compound & space group & case & functional & result & lab value \\
\hline
Br4 Cl2 Cs2 Sn1 & I4/mmm & - & PBEsol & formation energy -1.47 eV/atom & - \\
PtCoNi6 & R-3m & - & PET-OMat-S (machine-learned potential) & volume per atom 11.6 A^3/atom & - \\
O3 W1 & Pm$\bar{3}$m & - & PBEsol & volume per atom 13.8 A^3/atom & O3 W1 (P21/c): volume 13.24 Å³/atom (diffraction) \\
Nb3Mo3C4 & P4mm & -1.6% biaxial strain in the (001) plane & r2SCAN & calculated electronic band gap 0.00 eV & - \\